DFT results

crystal  space group  system  method  remark  result  observed
KTlBr₂  P3̄m1, no. 164  -  RPBE  -  elastic constant C33 25.31 GPa; elastic constant C44 6.39 GPa; Poisson's ratio (Hill average) 0.310; longitudinal speed of sound in a polycrystal 2.264 km/s; transverse speed of sound in a polycrystal 1.189 km/s; elastic Debye temperature 114.2 K  -
YSc₂AlN₄  P2/m, no. 10  -  DFT-HSE06  -  computed smallest direct gap 1.304 eV  -
Pt₃NiGe₂Si₂  Pm, no. 6  -  revPBE  -  density of states within about 0.4 eV of the Fermi level 0.310 states/eV per atom  -
YBa₂NbO₆  P4/mmm, no. 123  -  MACE-MPA-0 (machine-learned potential)  -  formation energy -3.1 eV per atom  -
Cs3BiSbCl9  P3m1  -  DFT-PBE  -  formation energy -1.5 eV per atom  -
WS2  -  sheet, +1% biaxial strain in its plane  DFT-PBE  -  ionization potential 5.7 eV  -
BeCd₂HgSe₄  Pm, no. 6  -  revPBE  doubtful  hole mass (harmonic mean over directions) 0.187 m_e  -
hexagonal Li3P  P63/mmc  -  vdW-DF2  -  volume 16 Å³ per atom  volume = 14.63 Å³/atom (167 K, diffraction)
NaSn₃  Pm3̄m, no. 221  under uniaxial strain of +1.2% in the [001] direction  DFT-PBE  -  density of states within about 0.2 eV of the Fermi level 0.434 states/eV per atom  -
CdTe (cadmium telluride)  -  under uniaxial strain of +2.4% in the [110] direction  PBE0  -  computed band gap 1.9 eV  unstrained CdTe (F-43m): band gap = 1.45 eV (298 K)
ordered Mg₀.₅Cd₀.₂₅Zn₀.₂₅O  Pm, no. 6  +1.6% equibiaxial strain in (001), other strain components zero  HSE06@PBE  -  computed smallest direct gap 2.706 eV  -
B2 CoFe  -  (001) plane strained biaxially by -3%  DFT-r2SCAN  -  net magnetic moment 2.3 μB per atom  unstrained CoFe (Pm-3m): saturation moment per atom = 2.4 μB (nearly complete atomic order)
Mg₂AsI  R3m, no. 160  -  PBE+D3(BJ)  -  formation energy -0.7 eV per atom  -
OsFe₃B₄  Pm, no. 6  (001) plane strained biaxially by -1%  DFT-PBE  -  net magnetic moment 0.5 μB per atom  -
Al₂SnO₅  Pnma, no. 62  -  DFT-PBE  -  mean electron effective mass 0.36 electron masses  -
bulk Janus 3R-MoSSe  -  -  r²SCAN+rVV10  without LO-TO splitting  highest zone-center phonon frequency 439 cm⁻¹  MoSSe (Janus 2H-type monolayer, P3m1): highest zone-centre phonon = 441 cm⁻¹ (monolayer, 298 K, Raman)